Calculated properties

(10-10) Cu2Si surface (space group #189), film 9.9 angstroms in thickness by DFT-HSE06 -> WF 4.7 eV
La5P4Sb (space group #12), neutral lanthanum-site vacancy (next to 6 P), 30-atom supercell, elemental reference states by r2SCAN+SOC (remark: doubtful: it includes the strain energy of another functional's geometry) -> E_f 7.4 eV
Li3Cu2O4 (space group #12) by DFT-r2SCAN -> volume per atom 10 Å³ per atom; vs measured: volume = 9.74 Å³/atom (diffraction)
Ir2CoAl, (11-20) film, thickness of about 8 Å, with substitution of the outermost Al by Ag by DFT-r2SCAN -> magnetic moment 0.5 μ_B/atom
Ga7AlN8 (space group #156), magnesium substitutional on gallium (site 2 of 7), dopant: Mg, 14.3% by DFT-PBEsol (remark: doubtful: the moment doesn't fit the electron count, so bands are partly filled on this k-mesh) -> theoretical width of the largest electronic gap close to E_F 1.359 eV, theoretical energy gap between occupied and unoccupied states 0.000 eV
(001) MgSi2O5 surface (space group #63), film 19.2 angstroms in thickness by HSE12s -> ionization potential (IP) 8.8 eV
(110) VRh2Ga surface (space group #123), film 5.9 angstroms in thickness by DFT-HSE06 -> D(E) averaged from about 0.2 eV below to about 0.2 eV above E_F 0.589 states/eV per atom
(010) MgPd6Ag5 surface (space group #65), film 18.0 angstroms in thickness by DFT-r2SCAN -> D(E) averaged from about 0.2 eV below to about 0.2 eV above E_F 0.433 states/eV per atom
clinoenstatite-type magnesium metagermanate, sulfur substitutional on oxygen (site 2 of 3), 1 in every 24 substituted by optB88-vdW -> theoretical width of the largest electronic gap close to E_F 2.168 eV, theoretical energy gap between occupied and unoccupied states 2.168 eV; vs measured: undoped MgGeO3 (Pbca): optical gap = 5.68 eV (polycrystal, 295 K, diffuse reflectance)
D019 WIr3, iron substitutional on tungsten, 1 in every 6 substituted by DFT-r2SCAN -> energy of substitution 0.6 eV
CrPt4Ni3 (space group #12), gold substitutional on nickel (next to 4 Ni and 8 Pt), 1 in every 12 substituted by optPBE-vdW -> D(E) averaged from about 0.4 eV below to about 0.4 eV above E_F 1.383 states/eV per atom, spin polarization P close to the Fermi level 4.22 %, total magnetic moment per cell 15.54 μB, maximum local spin moment 2.362 μB
Sc3VRu4 (space group #123) by PET-OMat-S (machine-learned potential) -> lowest zone-center optical phonon frequency (negative if imaginary) 64.86 cm⁻¹
ScCo2NiC (space group #123), neutral carbon-on-nickel antisite, supercell of 30 atoms by MGGAC -> D(E) averaged from about 0.4 eV below to about 0.4 eV above E_F 0.595 states/eV per atom
(100) AgIn surface (space group #11), film 13.0 angstroms in thickness by DFT (LDA) -> D(E) averaged from about 0.2 eV below to about 0.2 eV above E_F 0.351 states/eV per atom
Sc2NO (space group R-3m), W substituting for Sc, 1 in 26 by optB88-vdW (remark: doubtful: it includes the strain energy of another functional's geometry) -> energy of substitution 4.5 eV
(001) ZrInSn surface (space group #63), film 6.2 angstroms in thickness by MACE-MPA-0 (machine-learned potential) -> surface energy 1.0 J/m2
SrInB2O6 (space group #148), lead substitutional on indium, 1 in every 4 substituted by DFT-r2SCAN -> D(E) averaged from about 0.4 eV below to about 0.4 eV above E_F 0.416 states/eV per atom
RhCoCuAl3 (space group C2), Au substituting for Rh, 1 in 4 by DFT-r2SCAN -> D(E) averaged from about 0.4 eV below to about 0.4 eV above E_F 0.411 states/eV per atom
Th2Ge, (101) film, thickness of about 12 Å, with substitution of the outermost Ge by Zn by DFT-r2SCAN -> WF 3.1 eV
tin sesquioxide (space group #12), sheet, 1-layer by r2SCAN+D3(BJ) -> electron affinity 3.2 eV
PdAuSn (space group #107), cadmium substitutional on gold, 1 in every 9 substituted by r2SCAN+SOC -> D(E) averaged from about 0.4 eV below to about 0.4 eV above E_F 0.370 states/eV per atom
Rb2RuCl4Br2 (space group #139) by rMS-RPBEl -> ΔE_f -1.1 eV per atom
alpha′-Ag3In (space group Pm-3m), (111) surface, 9.6 Å film by DFT-HSE06 (remark: doubtful: the k-mesh, or the interpolation on it, may be too coarse) -> D(E) averaged from about 0.2 eV below to about 0.2 eV above E_F 0.345 states/eV per atom
Zr5Ga3 (space group I4/mcm), (101) surface, 7.2 Å film by DFT-r2SCAN -> D(E) averaged from about 0.2 eV below to about 0.2 eV above E_F 1.220 states/eV per atom